Calculated properties

formula & symmetry & functional & volume [Å³/atom] & lab value \\
\hline
rhodium nickel platinum germanide (Rh$_{2}$NiPtGe$_{2}$) & P$\bar{4}$m2 & DFT-PBEsol & 15.0 & - \\
cubic barium calcium tungsten oxide & - & DFT-PBEsol & 14.6 & Ba2CaWO6 (I4/m): volume 14.81 Å³/atom (diffraction) \\
InPS$_{2}$Se$_{2}$ & C2 & PET-OMat-S+D3(BJ) (machine-learned potential) & 25.4 & - \\
ordered Ba$_{0.5}$Ca$_{0.5}$ZnSn & Imm2 & DFT-PBEsol & 27.5 & - \\